First-principles data

Task: estimate the HSE result for LiCd2AlO4 (I-42m, tetragonal).
Answer: calculated energy band gap 2.9 eV

Q: What does LDA give for strontium hexafluorogermanate (Fm-3m, cubic)?
A: The mean clamped-ion dielectric constant is 1.864, the long-wavelength index of refraction (isotropic average) is 1.365 and the birefringence (ne − no) is 0.000.

Q: What does GGA-PBEsol give for BaAuP (I41md, tetragonal)?
A: The mass per unit volume is 8.228 g cm⁻³, the mean nearest-neighbor separation is 2.788 Å, the lattice parameter a is 4.424 Å, the c-axis length is 15.07 Å and the mean bond length between the Au site and its 3 nearest neighbours is 2.533 Å.

Task: estimate the r²SCAN result for zinc-blende cadmium(II) sulfide (F-43m, cubic) (-1% strain applied along the [001] axis) (remark: without LO-TO splitting).
Answer: highest phonon wavenumber at q = 0 (without LO–TO splitting) 230 cm⁻¹
In the lab, CdS (F-43m) shows a highest zone-centre phonon of 246 cm⁻¹ (film, 4.1 nm, 100 K, in situ resonant Raman).